Computed values

U₄O₈BrCl₃, two-dimensional crystal by optB86b-vdW+U+SOC → net magnetization 0.2 μB per atom
AlLa₂Si [Pmc2₁] by r²SCAN → length of lattice vector a 4.160 Å, b 6.151 Å, length of lattice vector c 8.626 Å
Co₆BSnPb [F4̄3m] by MACE-MPA-0 (machine-learned potential) → formation enthalpy 0.1 eV per atom
wurtzite cadmium selenide by Stillinger-Weber (force field) → arithmetic mean of the Voigt and Reuss shear moduli 31.29 GPa, Young's modulus E in the Hill approximation 78.57 GPa, c11 97.10 GPa, c12 33.84 GPa, c13 29.65 GPa, c33 101.3 GPa [experiment: shear modulus = 15.3 GPa, Young's modulus = 50 GPa, C11 = 74.9 GPa (single crystal, 300 K), C12 = 46.1 GPa, C13 = 39.3 GPa (at room temperature, on a single crystal), C33 = 83.6 GPa (hexagonal)]